DFT (PBE) run on trigonal tin germanide (SnGe5) (space group P3m1), neutral tin-on-germanium antisite (site 2 of 5), in the germanium-rich limit, using a cell of 24 atoms finished: defect formation energy = -0.09 eV
DFT-LDA run on zinc telluride (ZnTe), (110) slab, slab thickness = 4.2 Å finished: electron affinity = 3.19 eV [expt.: ZnTe (zincblende, F-43m): electron affinity 3.53 eV (300 K)]
HSE06@PBE run on GeSi2N4 (space group P21/m), (010) surface, 6.0 Å film finished: electron affinity = 4.23 eV
PET-MAD-S 1.6 (machine-learned potential) run on monoclinic LiSbSe2 (space group Cm) finished: energy of formation = -0.71 eV per atom
DFT (r2SCAN) run on orthorhombic copper tin oxide (CuSn3O4) (space group Pmm2), neutral missing copper atom, 32-atom supercell, referenced to the pure elements (remark: doubtful: it includes the strain energy of another functional's geometry) finished: defect formation energy = 0.54 eV
rSCAN run on rhombohedral ordered In0.4Ga0.6P (11-20) surface (space group R3m), slab thickness = 7.9 Å finished: electron affinity = 4.07 eV
DFT (PBEsol) run on MnP-type NiSi (space group Pnma), (001) surface, 5.5 Å film finished: work function = 4.34 eV [expt.: NiSi (Pnma): work function 4.84 eV]
DFT (PBE) run on rhombohedral sodium yttrium fluoride (NaYF4) (space group R-3m), titanium atom occupying an yttrium lattice site, 1 in every 4 substituted (remark: doubtful) finished: substitution energy = 3.79 eV
DFT (PBEsol) run on WAlAs (space group I4mm), (110) surface, 11.6 Å film finished: surface energy = 2.02 J/m²
DFT (PBEsol) run on monoclinic SnSi2N4 (space group P21/m) finished: lowest optical phonon at the zone centre (negative if imaginary) = 90.64 cm⁻¹, mean electronic relative permittivity = 4.909, long-wavelength refractive index (mean over directions) = 2.216
DFT (PBEsol) run on tetragonal zirconium nickel arsenide (ZrNi4As2) (space group P42/mnm), (001) slab, slab thickness = 9.3 Å finished: work function = 4.57 eV
DFT (PBE) run on GeSb2Te4 (space group R-3m) finished: density of states within about 0.4 eV of the Fermi level = 0.467 states/eV per atom
DFT (r2SCAN) run on rhombohedral ordered Ge0.75Si0.25 (space group R3m), phosphorus atom occupying a germanium lattice site (next to 1 Ge and 3 Si), 1 in every 21 substituted finished: lattice constant a = 3.950 Å, lattice constant c = 19.38 Å, mean distance from the doped site to its 4 nearest neighbours = 2.377 Å, change in volume per atom = -0.961 %
WC run on rhombohedral calcium nitride (Ca2N) (space group R-3m), (11-20) slab, slab thickness = 3.6 Å (remark: doubtful: it includes the strain energy of another functional's geometry) finished: surface energy = 0.67 J/m²
GFN1-xTB (tight binding) run on cubic ordered AlAs0.25P0.75 (space group P-43m) finished: longitudinal speed of sound in a polycrystal = 6.628 km/s, transverse speed of sound in a polycrystal = 3.659 km/s, elastic Debye temperature = 437.0 K
SevenNet-0+D3(BJ) (machine-learned potential) run on CdI2-type HfS2, 2D slab, 4 layers thick finished: cleavage energy = 0.44 J/m²
SevenNet-0 (machine-learned potential) run on monoclinic ordered Zr0.5Ti0.5O2 (space group P21) finished: energy of formation = -3.17 eV per atom [expt.: ZrTiO4 (orthorhombic alpha-PbO2 type, disordered, Pbcn): formation enthalpy -2015 kJ/mol, or -3.481 eV/atom (powder, 298 K, oxide-melt solution calorimetry with tabulated oxide enthalpies)]
RPBE run on AlTaO4 (space group C2/c), (010) surface, 15.0 Å film finished: calculated smallest direct gap = 3.190 eV
DFT (PBEsol) run on monoclinic ordered PtSi0.25Ge0.75 (space group Pm) finished: density of states within about 0.4 eV of the Fermi level = 0.270 states/eV per atom
rVV10 run on W3MoSe8 (space group Imm2), V substituting for W (site 2 of 2), 1 in 6 (remark: doubtful: the moment doesn't fit the electron count, so bands are partly filled on this k-mesh) finished: calculated widest gap near the Fermi level = 0.636 eV, calculated gap between filled and empty levels = 0.000 eV
hybrid DFT (HSE06) run on beta-HgS (space group F-43m), (110) surface, 14.6 Å film finished: calculated band gap = 1.14 eV [expt.: HgS (F-43m): optical gap 0.54 eV (film, absorption edge from transmission and reflection)]
vdW-DF run on B2 CoFe (space group Pm-3m), (110) surface, 7.9 Å film finished: work function = 4.44 eV
DFT-LDA run on MoAs2 (space group I4/mmm), neutral H interstitial, 27-atom cell, As-rich (remark: doubtful: it includes the strain energy of another functional's geometry) finished: defect formation energy = 2.14 eV
DFT-LDA run on Bi2Sb2Se3S3, 2D slab finished: ionization potential = 6.02 eV
DFT (PBE) run on beta-Y2Si2O7 (space group C2/m) finished: shortest distance between two atoms = 1.640 Å
DFT (r2SCAN) run on half-Heusler ScAuSn, antimony atom occupying a tin lattice site, 1 in every 8 substituted (remark: doubtful: it includes the strain energy of another functional's geometry) finished: substitution energy = 0.40 eV
DFT-LDA run on tetragonal cesium lead bromide (CsPbBr3) (space group I4/mcm), (100) slab, slab thickness = 4.2 Å (remark: doubtful: it includes the strain energy of another functional's geometry) finished: surface energy = 0.26 J/m²
DFT (PBEsol) run on trigonal ordered Ge0.25Si0.75 (space group P3m1), antimony atom occupying a germanium lattice site (site 3 of 3), 1 in every 9 substituted finished: calculated gap between filled and empty levels = 0.000 eV, calculated widest gap near the Fermi level = 0.247 eV
DFT (PBEsol) run on Ruddlesden-Popper Ba2SnO4 (001) surface, slab thickness = 6.6 Å finished: electron affinity = 1.32 eV
RPBE run on vanadium nitride (VN), (11-20) thin film, ~8 Å thick, outermost V replaced by W (remark: doubtful) finished: density of states within about 0.2 eV of the Fermi level = 0.449 states/eV per atom
WC run on monoclinic HfTaZr2Ti4Si8 (space group Cm) (remark: doubtful: it includes the strain energy of another functional's geometry) finished: energy of formation = -0.82 eV per atom
DFT (PBEsol) run on In3AsSb2 (space group P-3m1), Ge substituting for As, 1 in 4 finished: substitution energy = 0.54 eV